DFT results

Compound & Space group & System & Method & Result & lab value \\
\hline
Ga₅CoSc & P4/mmm, tetragonal & - & LDA & calculated energy band gap 0.0 eV & - \\
B₂Al₂NP₃ & P3m1, trigonal & +1% uniaxial strain along [11-20] & PET-OMat-S (machine-learned potential) & atomic volume 14 Å³ per atom & - \\
AlCr₂ & P-3m1, trigonal & spins parallel & PBEsol & largest local magnetic moment (spin contribution) 0.000 μB; average DOS within approximately ±0.4 eV of the Fermi level 0.637 states/eV per atom & AlCr2 (tetragonal MoSi2 type, I4/mmm): ordered moment 1.06 μB (for Cr, 298 K, powder neutron diffraction) \\
InMg₄Se₅ & I4/mmm, tetragonal & - & r²SCAN & ΔH_f -1.3 eV atom⁻¹ & - \\
carbon ditelluride & Cmce, orthorhombic & at 0.5 GPa & r²SCAN+D3(BJ) & lattice parameter a 6.800 angstrom; cell length b 6.202 angstrom; cell parameter along the c axis 9.169 angstrom; mass per unit volume 4.590 g cm⁻³; mean nearest-neighbor separation 1.907 angstrom & - \\
Pb2CdHgSe4 & I-42m & - & HSE06 & atomic volume 34 Å³ per atom & - \\
SnMg₂S₄ & I-42m, tetragonal & +3.6% biaxial strain in the (100) plane, other dimensions held & r²SCAN & strain energy 13.50 meV atom⁻¹; average in-plane stress (tensile positive) 2.314 GPa & - \\
BaMg5Cd2 & Immm & - & MACE-MPA-0 (machine-learned potential) & lowest ω_opt(Γ) (< 0 if imaginary) 55.08 cm-1 & - \\
Na3Ag3Sb2 & R-3m & - & MACE-MPA-0 (machine-learned potential) & atomic volume 27 Å³ per atom & - \\
C2Cl3N & Cmc21 & at 3 GPa & mBEEF & CBM effective mass 1.28 m_0 & - \\
Ga₃RuLa & I4mm, tetragonal & - & PET-OMat-S (machine-learned potential) & ΔH_f -0.5 eV atom⁻¹ & - \\
Fe₂SrBaO₆ & P4/mmm, tetragonal & spins up-up-down & PBEsol & largest local magnetic moment (spin contribution) 2.835 μB; average DOS within approximately ±0.4 eV of the Fermi level 0.311 states/eV per atom; spin polarisation in the vicinity of the Fermi level -9.86 % & - \\